DFT results

## In2AlN3 (space group P-3m1)
PBE results
lattice parameter a: 3.179 Å
length of lattice vector c: 7.877 Å
crystal density: 7.194 g cm⁻³
mean nearest-neighbour distance: 2.222 Å
shortest Al nearest-neighbour distance: 2.140 Å
longest center-to-vertex distance in the Al coordination polyhedron: 2.140 Å

## CuO (space group P42/mmc), -0.75% biaxial strain in the (001) plane
PET-OMAD-S (machine-learned potential) results
energy relative to the unstrained structure: 0.615 meV/atom
mean biaxial stress (tension positive): -1.241 GPa

## Al3PAs2 (space group P3m1, trigonal)
PBE results
atomic volume: 22.7 Å³ per atom

## GeSi3 (space group C2), -4.5% biaxial strain in the (001) plane
PBEsol results
lowest optical-branch frequency at the BZ center (negative for an imaginary mode): 75.28 cm-1

## AuBiSe2 (space group P3m1, trigonal)
PBEsol results
atomic volume: 28.7 Å³ per atom

## WMo2N3 (space group P-6m2, hexagonal)
PBE results
remark: doubtful: it includes the strain energy of another functional's geometry
energy relative to the P-3m1 ordering: 2.637 meV/atom

## GeSb2Te4 (GST-124), 2D sheet
PBE results
remark: doubtful
ionization potential: 4.58 eV

## Au2AgSn (space group Amm2, orthorhombic)
PBEsol results
longest center-to-vertex distance in the Au coordination polyhedron: 3.079 Å

## SiGe (space group Pmm2, orthorhombic), under biaxial strain of +3% in the (001) plane, other dimensions fixed
r2SCAN results
energy relative to the unstrained structure: 22.87 meV/atom
mean biaxial stress (tension positive): 5.269 GPa

## Cs2SnGeBr6 (space group P4/m, tetragonal), at the lattice parameters of Cs2SnGeI6
PBE results
theoretical band gap: 1.02 eV
measured: unstrained Cs2SnGeBr6 (alloy, Pm-3m): band gap 1.9 eV (diffuse reflectance)

## MnCoPd3Ni3 (space group P-4m2), -3% biaxial strain in the (001) plane
PBE results
density of states within about 0.2 eV of the Fermi energy: 1.072 states/eV per atom
degree of spin polarisation around EF: -62.97 %
largest local spin magnetic moment μ_spin: 3.754 Bohr magnetons
energy relative to the unstrained structure: 18.17 meV/atom
mean biaxial stress (tension positive): -7.712 GPa

## CuAu-ordered Ga2AsSb (space group P-4m2), -2.4% biaxial strain in the (001) plane
MACE-MPA-0 (machine-learned potential) results
remark: without LO-TO splitting
highest optical phonon frequency at Γ: 235 cm-1

## TaWMoP3 (space group Amm2, orthorhombic)
PBEsol results
lattice parameter a: 3.214 Å
cell parameter along the b axis: 3.237 Å
length of lattice vector c: 16.86 Å
crystal density: 10.49 g cm⁻³
mean nearest-neighbour distance: 2.459 Å
shortest W nearest-neighbour distance: 2.452 Å

## RbIF2 (space group R-3m, rhombohedral)
PBEsol results
remark: without LO-TO splitting
highest optical phonon frequency at Γ: 445 cm-1

## TiNbGe4 (space group F222, orthorhombic), external pressure of 20 GPa
SCAN results
density of states within about 0.2 eV of the Fermi energy: 0.255 states/eV per atom

## SrHfP2 (space group R-3m, rhombohedral), external pressure of 0.5 GPa
PBEsol results
atomic volume: 21.7 Å³ per atom

## Li2In2SiGe3O12 (space group P1)
PBE results
atomic volume: 12.4 Å³ per atom

## BiInS2Te (space group Imm2)
HSE06@PBE results
theoretical band gap: 1.81 eV

## EuPd2Ge2 (space group P4/nmm, tetragonal), -0.75% equibiaxial strain in (110)
PBE results
atomic volume: 19.5 Å³ per atom

## ZnSiN2 (zinc silicon nitride) (space group R3m, rhombohedral)
PBEsol results
directional harmonic mean hole mass ⟨1/mh*⟩⁻¹: 0.573 m0
G_Hill: 92.34 GPa
Hill Young's modulus EH: 237.7 GPa
elastic constant C11: 333.2 GPa
elastic constant C12: 122.4 GPa

## ScNbN2O (space group Cmmm, orthorhombic), +1% uniaxial deformation along [010]
PBE results
lattice parameter a: 5.489 Å
cell parameter along the b axis: 10.74 Å
length of lattice vector c: 5.613 Å
crystal density: 3.650 g cm⁻³
mean nearest-neighbour distance: 1.962 Å
shortest Sc nearest-neighbour distance: 1.878 Å

## CuSn2ZnO4 (space group P4mm), at 1.5 GPa
MS2 results
theoretical band gap: 0.00 eV

## CdHgSeTe (space group Pmm2, orthorhombic), shear strain of +3.6% between the [001] and [010] directions
HSE06 results
remark: doubtful: the step to a band edge, which was taken from another method's bands, may not hold here
theoretical minimum vertical band gap: 0.219 eV

## CrGeTe3 (chromium germanium tritelluride), 2D sheet
LDA results
theoretical band gap: 0.30 eV